Formula & Space group & System & Functional & Remark & Result & measured \\
\hline
MgZn2O3 & I-4m2 & +2.4% biaxial strain in the (001) plane & vdW-DF-C09 & - & volume 12.0 Å3/atom & - \\
GaAl6As7 & #160 & - & PBE+D3(BJ) & - & hole effective mass m_h* harmonically averaged over directions 0.215 m₀ & - \\
Ga4Al2P3As3 & #156 & - & SevenNet-l3i5 (machine-learned potential) & - & second-order elastic constant C44 27.31 GPa; ν_VRH 0.285; calculated Vickers hardness (empirical relation) 5.033 GPa; v_L (polycrystal) 5.229 km s⁻¹; transverse wave speed c_T in a polycrystalline solid 2.866 km s⁻¹; θ_D from the mean sound velocity 338.6 K & - \\
BaPd2PAs & P4mm & - & r2SCAN+rVV10 & - & DOS within ~0.2 eV of E_F 0.318 states/eV per atom & - \\
LaGeAs & I-4m2 & - & DFT-PBE & - & theoretical density 6.407 g/cm3; mean nearest-neighbour distance 2.796 Å; lattice parameter a 4.216 Å; lattice parameter c 16.71 Å; average of the 3 shortest interatomic distances from the As site 2.658 Å & - \\
tetragonal perovskite strontium zirconate & - & -1.2% biaxial strain parallel to (001) & DFT-PBEsol & - & lattice parameter a 5.675 Å; lattice parameter c 8.386 Å; theoretical density 5.579 g/cm3; mean nearest-neighbour distance 2.177 Å; smallest first-neighbour distance of strontium 2.574 Å; largest Sr–ligand distance in the first coordination shell 2.837 Å & unstrained SrZrO3 (tetragonal perovskite, I4/mcm): density 5.3 g/cm³ (1173 K, theoretical density); unstrained SrZrO3 (tetragonal, I4/mcm): a = 5.85, c = 8.295 Å (high-temperature form, above 900 C) \\
SnHgS2 & R3m & - & rev-vdW-DF2 & - & theoretical density 6.065 g/cm3; mean nearest-neighbour distance 2.607 Å; lattice parameter a 4.011 Å; lattice parameter c 22.61 Å; average of the 3 shortest interatomic distances from the Sn site 2.740 Å & - \\
Pt3IrSi4 & #8 & -0.5% uniaxial deformation along [001] & DFT-r2SCAN & - & lattice parameter a 11.04 Å; unit-cell edge length b 7.198 Å; lattice parameter c 5.959 Å; theoretical density 12.48 g/cm3; mean nearest-neighbour distance 2.407 Å; smallest first-neighbour distance of platinum 2.409 Å & - \\
ordered Hf0.5Zr0.5PI0.5Cl0.5 & - & two-dimensional crystal & DFT-r2SCAN & - & calculated energy band gap 1.36 eV & - \\
Mg2Cd2HgS5 & R3m & -1.5% uniaxial strain along [0001] & LAK & - & calculated minimum direct band gap 1.640 eV & - \\
Ni3Sb & #221 & - & DFT-PBE & - & min. optical phonon freq. at Γ (imag. as negative) 140.1 cm^-1 & - \\
LaNbO4 (lanthanum niobate) & #65 & under an applied pressure of 1.5 GPa & DFT-PBE & - & calculated minimum direct band gap 2.173 eV & LaNbO4 (C2/c): optical gap 4.35 eV (from a fit that allows for excitons, at an unstated temperature, by diffuse reflectance, on a powder) \\
MnP-type NiSi & Pnma & +1.6% biaxial strain in the (001) plane & DFT-PBEsol & - & lattice parameter a 5.163 Å; unit-cell edge length b 3.430 Å; lattice parameter c 5.411 Å; theoretical density 6.016 g/cm3; mean nearest-neighbour distance 2.276 Å; smallest first-neighbour distance of silicon 2.276 Å & NiSi (Pnma): a = 5.15, b = 3.35, c = 5.6 Å (powder, X-ray diffraction, on the paper's own axes); unstrained NiSi (Pnma): density 5.99 g/cm³ \\
KBiO2 & #166 & - & DFT-r2SCAN & - & calculated energy band gap 1.18 eV & - \\
MgO2 (magnesium peroxide) & #136 & - & revTPSS & doubtful: it includes the strain energy of another functional's geometry & energy per atom referenced to the Pa-3 structure 914.6 meV/atom & - \\
Au3Ag2Sn & C2/m & - & TPSS & - & calculated energy band gap 0.00 eV & - \\
NbWTe4 & P-6m2 & - & rVV10 & without LO-TO splitting & top zone-centre optical mode 244 cm^-1 & - \\
ordered ZnSe0.5Te0.5 & #160 & - & Stillinger-Weber (force field) & - & min. optical phonon freq. at Γ (imag. as negative) 76.21 cm^-1 & - \\
SnReS3Se & P3m1 & +2.4% uniaxial strain along [0001], other dimensions held & DFT (LDA) & - & DOS within ~0.2 eV of E_F 0.514 states/eV per atom & - \\
ordered Zr0.75Hf0.25O2 & #115 & (001) plane strained biaxially by +2%, remaining dimensions unchanged & DFT-PBE & doubtful & hole effective mass m_h* harmonically averaged over directions 1.411 m₀ & - \\
SnS (tin monosulfide) & - & two-dimensional crystal & HSE06@PBE & - & calculated energy band gap 1.71 eV & - \\
Pb2TiCrO6 & #123 & - & SevenNet-l3i5 (machine-learned potential) & - & bulk elastic modulus 154 GPa & - \\
LaLuAl2O6 & I-42m & - & PET-OMat-S (machine-learned potential) & - & min. optical phonon freq. at Γ (imag. as negative) -161.6 cm^-1 & - \\
cubic barium titanate & - & -3.6% axial strain along [111] at fixed cross-section & DFT-PBEsol & - & strain energy per atom 18.80 meV/atom; longitudinal stress in uniaxial tension (+) or compression (−) -13.87 GPa & - \\